We ran MACE-MPA-0 (machine-learned potential) on VFeF6 (R-3, no. 148) and found that its atomic volume is 15.0 A^3/atom. We ran DFT (PBEsol) on AlNbO4 (I-4m2, no. 119) and found that its elastic modulus C13 is 128.8 GPa, its elastic modulus C33 is 223.2 GPa, its elastic modulus C44 is 51.89 GPa, its VRH Poisson's ratio is 0.338, its polycrystalline P-wave velocity is 7.840 km/s and its transverse acoustic velocity v_T in polycrystalline form is 3.880 km/s. We ran HSE06 hybrid DFT on Ge5SSe2Te2 (R3m) and found that its theoretical band gap is 0.43 eV. When Ca3W2N6 (I4/mmm, no. 139) is calculated with rev-vdW-DF2, the theoretical band gap is 0.00 eV. When BeZn4S3Se2 (R3m) is calculated with HSE06 hybrid DFT, the theoretical smallest direct gap is 2.795 eV and the hole effective mass (harmonic mean over directions) is 0.429 m₀. When Ag2ZnSiSSe3 (Cm) is calculated with HSE06 hybrid DFT, the unit-cell parameter a is 7.744 Å, the b is 7.860 Å, the lattice parameter c is 7.282 Å, the mass density is 5.099 g/cm3, the mean nearest-neighbor separation is 2.332 Å and the angle between the a and c axes of the conventional cell is 121.8 deg. We ran DFT-LDA on alpha-Al4SiC4 and found that its theoretical smallest direct gap is 1.798 eV. As measured, Al4SiC4 (P63mc) has a smallest direct gap of 3.2 eV (hexagonal wurtzite-type Al4SiC4, phase modulated spectroscopic ellipsometry). When Sn2GePb5 (P3m1, no. 156) is calculated with PET-OMat-S (machine-learned potential), the wavenumber of the lowest-lying optical phonon at the Brillouin zone centre (negative if imaginary) is 12.42 cm⁻¹. We ran MACE-MPA-0 (machine-learned potential) on TlCu3O2 (P2, no. 3) and found that its atomic volume is 16.7 A^3/atom. When rutile VO2 (P42/mnm) (-0.75% biaxial strain in the (110) plane) is calculated with r2SCAN meta-GGA, the wavenumber of the lowest-lying optical phonon at the Brillouin zone centre (negative if imaginary) is -272.7 cm⁻¹. We ran MACE-MPA-0 (machine-learned potential) on CaFeO2 (P4/mmm) and found that its wavenumber of the lowest-lying optical phonon at the Brillouin zone centre (negative if imaginary) is 17.93 cm⁻¹. When PdAg5 (Cmmm, no. 65) is calculated with HSE06 hybrid DFT, the atomic volume is 17.2 A^3/atom. When N2S3O (Cc, no. 9) (under an applied pressure of 8 GPa) is calculated with rVV10, the atomic volume is 14.3 A^3/atom. When HfWN2 (P-6m2) is calculated with r2SCAN meta-GGA, the atomic volume is 12.6 A^3/atom. We ran DFT (PBEsol) on Sn3SiO8 (Immm, no. 71) and found that its hole effective mass (harmonic mean over directions) is 1.380 m₀, its arithmetic mean of the Voigt and Reuss shear moduli is 90.87 GPa, its Hill Young's modulus E_H is 237.5 GPa, its VRH Poisson's ratio is 0.306 and its polycrystalline P-wave velocity is 7.127 km/s. We ran DFT (PBEsol) on RuRh2Zn (P4/mmm, no. 123) and found that its theoretical band gap is 0.00 eV. When anhydrite (CaSO4) (Cmcm) (+1.6% uniaxial strain along [100], other dimensions held) is calculated with HSE06 hybrid DFT, the theoretical band gap is 8.02 eV. We ran PET-OMAD-S (machine-learned potential) on Al2SbBi (P-4m2, no. 115) and found that its atomic volume is 30.5 A^3/atom. We ran HSE06 hybrid DFT on Mg4ZnO5 (R3m, no. 160) and found that its theoretical band gap is 3.85 eV. When MnNb (Pm-3m, no. 221) is calculated with DFT (PBEsol), the incompressibility is 241 GPa. We ran DFT (PBEsol) on CsNa2LaBr6 (R3, no. 146) and found that its static relative permittivity is 6.8. When VRh (Pm-3m, no. 221) is calculated with optPBE-vdW, the density of electronic states g(E) within roughly 0.2 eV on either side of the Fermi level is 1.588 states/eV per atom, the Fermi-surface average of v_F is 2.886 10⁵ m/s, the near-E_F spin polarization is 53.65 % and the largest atomic spin magnetic moment is 1.276 μB. When MgPd2Ga (Fm-3m) is calculated with r2SCAN meta-GGA, the mass density is 8.566 g/cm3, the mean nearest-neighbor separation is 2.683 Å, the unit-cell parameter a is 6.197 Å and the average distance from the Ga site to its 8 nearest neighbors is 2.683 Å. When ScGaAlN3 (I4mm, no. 107) (+1.5% biaxial strain parallel to (110)) is calculated with HSE06 hybrid DFT, the theoretical band gap is 1.99 eV. We ran DFT (PBEsol) on Zn3Pt6CoNi2 (C2/m, no. 12) and found that its atomic volume is 13.4 A^3/atom. When CuPS3 (P4_2/mnm, no. 136) (under an applied pressure of 4 GPa) is calculated with MACE-MPA-0 (machine-learned potential), the atomic volume is 19.0 A^3/atom. When Li4AgCl5 (R-3m, no. 166) is calculated with DFT (PBEsol), the Debye temperature derived from elastic moduli is 299.8 K. When Si3GeSn2 (I-4m2, no. 119) is calculated with HSE06 hybrid DFT, the theoretical smallest direct gap is 0.859 eV. When LiAuMoO4 (I-4) is calculated with BEEF-vdW, the average electron effective mass is 0.95 m₀. We ran DFT (PBEsol) on AgCuO2 (C2/m, no. 12) (remark: doubtful) and found that its minimum distance from Ag to any other atom is 2.106 Å. When Sr6Ag3AlSn2 (C2) (+2% uniaxial strain along [001]) is calculated with SevenNet-0 (machine-learned potential), the total energy per atom referenced to zero strain is 1.281 meV/atom and the uniaxial stress (tension positive) is 0.602 GPa. We ran DFT (PBEsol) on Zn2CdHgS3Se (Amm2, no. 38) (+1.5% biaxial strain parallel to (100)) (remark: without LO-TO splitting) and found that its ω_max(Γ) is 291 cm⁻¹.